r²SCAN run on ZnCd3Se4 [C2/m] finished: calculated lowest direct band-gap energy E_dir = 0.646 eV
PET-MAD-S 1.6 (machine-learned potential) run on Al4RhLaSi2 [P4/mmm] finished: elastic stiffness c44 = 69.12 GPa, ν (Hill average) = 0.241, isotropic aggregate V_P = 6.130 km/s, transverse elastic wave velocity in the polycrystal = 3.579 km/s, Debye temperature derived from elastic moduli = 450.8 K [lab value: Debye temperature 391 K (calorimetric, T^3 term of the heat capacity below 7 K)]